Calculated properties

| Crystal | Symmetry | Theory | Remark | Result | measured |
|---|---|---|---|---|---|
| HfMn3Fe3Si4Ge2 | P1, #1 | DFT-LDA | not the ground state | DOS within ~0.4 eV of EF 0.808 states/eV per atom; spin polarization near the Fermi level -16.41 %; maximum site-projected spin moment 1.445 μ_B | - |
| CdCl2 (cadmium chloride) | R-3m, #166 | PET-OMat-S+D3(BJ) (machine-learned potential) | - | atomic volume 25.2 Å3/atom | volume = 24.94 Å³/atom (diffraction) |